CdAs2O6 in #162, +0.75% biaxial strain in the (0001) plane by HSE06@PBE → theoretical bandgap energy 3.82 eV
GaB3SbN3 in #160 by PBE+D3 → theoretical bandgap energy 2.97 eV
L12 LaPb3 by PBE+D3 (remark: doubtful) → density of states within about 0.2 eV of the Fermi energy 0.622 states/eV per atom, average Fermi velocity 5.329 10⁵ m/s
MnFe3Pd4 in #139 by PET-OMat-S (machine-learned potential) → lowest optical-branch frequency at the BZ center (negative for an imaginary mode) 63.55 cm⁻¹
Cd2STe in R3m by r2SCAN (remark: without LO-TO splitting) → highest Γ-point phonon frequency 257 cm⁻¹
PbCO4 in I41md by MACE-MPA-0 (machine-learned potential) → ΔHf -1.04 eV/atom
tetragonal LaOCl in #129 by HSE06 → theoretical minimum vertical band gap 5.775 eV
LaFeNi4 in #187 by PBEsol → cell volume per atom 13.9 Å^3/atom
NaLiS2 in P63/mmc by PBEsol → me* 0.82 m_e
scheelite-type SrMoO4 by PBE → length of lattice vector a 5.463 Å, lattice parameter c 12.19 Å, crystal density 4.518 g/cm³, avg. NN distance rNN 1.923 Å, shortest center-to-vertex distance in the O coordination polyhedron 1.784 Å, maximum distance from O to its first-shell neighbors 1.784 Å; vs lab value: a = 5.371, c = 11.964 Å (tetragonal), density = 4.662 g/cm³ (scheelite)
ScInY2O6 in #146 by PBEsol → ΔHf -3.14 eV/atom
MnPS3 in C2/m, +1% biaxial strain in the (001) plane by LDA+U → largest atomic spin magnetic moment 4.384 μB; vs lab value: unstrained MnPS3 (monoclinic layered, antiferromagnetic, C2/m): ordered moment = 4.43 μB (for Mn, neutron powder diffraction)
Mn3NiN in #123, -1% uniaxial strain along [110] by PBEsol → cell volume per atom 10.1 Å^3/atom; vs lab value: unstrained Mn3NiN (Pm-3m): volume = 11.74 Å³/atom (diffraction)
WMo3S3Se5 in #156, +2.4% biaxial strain in the (0001) plane, other dimensions held by GFN1-xTB (tight binding) → me* 0.95 m_e
bcc Fe in #229 by r2SCAN → compression modulus 183 GPa; vs lab value: bulk modulus = 170 GPa (α)
Ba2SnTiO6 in #225, +2% biaxial strain in the (001) plane by GW (G₀W₀@PBE) → theoretical minimum vertical band gap 4.031 eV
Ca2CrMoO8 in I-4m2 by r2SCAN (remark: doubtful) → ΔHf -2.61 eV/atom
Ti2AlAs3 in P-6m2 by PBEsol → crystal density 5.533 g/cm³, avg. NN distance rNN 2.581 Å, length of lattice vector a 3.565 Å, lattice parameter c 9.475 Å, average Ti-site bond length (6 nearest neighbors) 2.579 Å
Ni2OSBr2 in #25, at 3 GPa by rev-vdW-DF2 → length of lattice vector a 3.283 Å, b-axis lattice constant 4.233 Å, lattice parameter c 7.425 Å, crystal density 5.234 g/cm³, avg. NN distance rNN 2.200 Å, shortest center-to-vertex distance in the Br coordination polyhedron 2.356 Å
Cd2SSe in #115, -1.5% biaxial strain in the (110) plane by PBE → length of lattice vector a 4.304 Å, lattice parameter c 11.94 Å, crystal density 5.047 g/cm³, avg. NN distance rNN 2.608 Å, shortest center-to-vertex distance in the S coordination polyhedron 2.574 Å, maximum distance from S to its first-shell neighbors 2.577 Å
AgIn in #221 by PBEsol+SOC (remark: doubtful: it includes the strain energy of another functional's geometry) → structural energy difference relative to the P4/mmm form 28.16 meV/atom
Ge3Si3N8 in #146, -2.4% uniaxial strain along [0001] by PBEsol → average Poisson strain 0.488 %
Mg4ScCrO7 in P63/mmc by PBE+U → ΔHf -3.00 eV/atom
VTaSe4 in P-6m2, -1% biaxial strain in the (0001) plane by PBE → net magnetic moment μ 0.16 Bohr magnetons per atom